Formula  Symmetry  Case  Functional  Remark  Highest optical phonon frequency at Γ [1/cm]  expt.
Y2Pt3Cu  R-3m, No. 166  -  DFT (PBEsol)  without LO-TO splitting  263  -
lead titanate  P21/m, No. 11  -  DFT (PBEsol)  without LO-TO splitting  798  PbTiO3 (tetragonal perovskite, P4mm): highest zone-centre phonon = 626.8 cm⁻¹ (ceramic, 300 K, unpolarised Raman)
CaNiCuSi2  I-4m2, No. 119  -  PET-OMat-S (machine-learned potential)  without LO-TO splitting  366  -
BeZn2CdTe4  P-42m, No. 111  in the BeMgZn2Te4 lattice  r2SCAN meta-GGA  without LO-TO splitting  406  -
Ge2BiGaSe5  Cm, No. 8  -  DFT (PBEsol)  without LO-TO splitting  249  -
MgLa3Y2  P4/mmm, No. 123  -0.75% [110] uniaxial strain  r2SCAN meta-GGA  doubtful: it relaxed to a cell whose proportions differ from the given one's by over 8%; without LO-TO splitting  202  -
ZrFe2Si2  I4/mmm, No. 139  in the GdFe2Si2 lattice  DFT (PBEsol)  without LO-TO splitting  407  -
In5NP3As  R3m, No. 160  -  MACE-MPA-0 (machine-learned potential)  without LO-TO splitting  511  -